Computed values

Q: What does DFT-PBEsol give for Ca2H6NiRh (Fm-3m)?
A: The mass per unit volume is 4.60 g/cm³ and the D(EF) is 0.16 per eV per atom.

Task: estimate the G0W0 from r2SCAN result for CsLaO2 (P63/mmc).
Answer: minimum over k of Ec(k) − Ev(k) in r2SCAN-based G0W0 4.74 eV and energy of the minimum direct gap above Eg in r²SCAN-based G₀W₀ 0.03 eV

Task: estimate the r2SCAN+U result for LiCoO2 (P-3m1).
Answer: net spin moment 0.00 μB per atom

Q: What does r2SCAN+rVV10 give for AcClF4Sr (R3m)?
A: The theoretical E_gap is 6.61 eV.

Task: estimate the DFT-r2SCAN result for CdThSe3 (Cmcm).
Answer: atomic volume 25.9 Å³ per atom

Task: estimate the vdW-DF-cx result for demicheleite-(Br) (bismuth thiobromide).
Answer: ΔEf -0.59 eV atom⁻¹
Experimentally, it has a formation enthalpy of -168 kJ/mol (give or take 0.02, at 298 K, from decomposition pressures).

Q: What does DFT-r2SCAN give for K3(N3)2Cl (P4/mmm)?
A: The net spin moment is 0.00 μB per atom.

Q: What does DFT-r2SCAN give for Li5(O2)F3 (R3m)?
A: The net spin moment is 0.00 μB per atom.

Q: What does DFT-r2SCAN give for AlNaS4Si (I222)?
A: The static dielectric constant κ is 9.4.

Q: What does r2SCAN+rVV10 give for PdS2Se2Zr (R-3m) (spin-restricted)?
A: The K0 is 37 GPa.

Q: What does r2SCAN+rVV10 give for Br2Cs3GeI3 (Amm2)?
A: The atomic volume is 45.7 Å³ per atom.

Task: estimate the DFT-PBEsol result for AlZn5 (P63/mmc).
Answer: atomic volume 14.5 Å³ per atom

Q: What does r2SCAN+rVV10 give for Br5Cs3HK (P-62m)?
A: The atomic volume is 34.4 Å³ per atom.

Task: estimate the DFT-r2SCAN result for Ni4PrSn2 (I4/mcm).
Answer: mass per unit volume 8.79 g/cm³, energy relative to competing phases 8 meV per atom and D(EF) 0.59 per eV per atom

Task: estimate the Boltzmann equation in PET-MAD, on a structure that the potential relaxed and DFT didn't result for lanthanum fluoroselenide (LaSeF) (P-6m2) (temperature: 300).
Answer: mean lattice thermal conductivity κL at room temperature (BTE, machine learning potential) 6.05 W m⁻¹ K⁻¹, lattice thermal conductivity (LTC) along the highest-LTC direction, MLFF-based BTE, 300 K 6.06 W m⁻¹ K⁻¹, lowest directional lattice thermal conductivity at room temperature from the Boltzmann transport equation with a machine-learning interatomic potential 6.04 W m⁻¹ K⁻¹, MLIP-based Boltzmann-transport lattice thermal conductivity anisotropy (highest/lowest direction) at room temperature 1.00, mean phonon thermal conductivity κph at room temperature for isotopically pure material (Boltzmann transport, machine-learned force field) 6.15 W m⁻¹ K⁻¹ and average phonon broadening relative to mode frequency at room temperature from the BTE with a machine-learning force field 1.5 %

Q: What does DFT-HSE06 give for MnN2W (R3m)?
A: The theoretical smallest direct gap is 1.79 eV.

Task: estimate the HSE06 with spin-orbit coupling result for Ba2Ge2OSc2 (I4/mmm).
Answer: Eg (HSE06+SOC) 0.00 eV and HSE06 topological band gap 0.00 eV

Q: What does DFT-r2SCAN give for Ni3BeH (P4/mmm)?
A: The mass per unit volume is 7.68 g/cm³, the energy relative to competing phases is 25 meV per atom, the atomization energy per atom is 4.18 eV atom⁻¹ and the D(EF) is 0.51 per eV per atom.

Q: What does DFT-r2SCAN give for Be2O4Si2Th3 (I4/mmm)?
A: The K0 is 135 GPa.

Q: What does DFT-r2SCAN give for F2LuNa3O2 (R-3m)?
A: The net spin moment is 0.00 μB per atom.

Task: estimate the r2SCAN+rVV10 result for K2HgTe2 (Ibam).
Answer: net spin moment 0.00 μB per atom

Task: estimate the r2SCAN with independent particles and HSE06's gap, where absorption reaches 1 per μm result for F3LiRa (Pm-3m) (gap: HSE06, wavelength: 193, thickness: 500) (remark: 0.47 eV above the gap).
Answer: photon energy at α = 1 × 10⁴ cm⁻¹ 9.58 eV

Task: estimate the r2SCAN+rVV10 result for Br4Cl2HfZr (C2/m).
Answer: ΔEf -1.72 eV atom⁻¹

Task: estimate the DFT-PBEsol result for CaGeN2 (Pna21).
Answer: atomic volume 13.4 Å³ per atom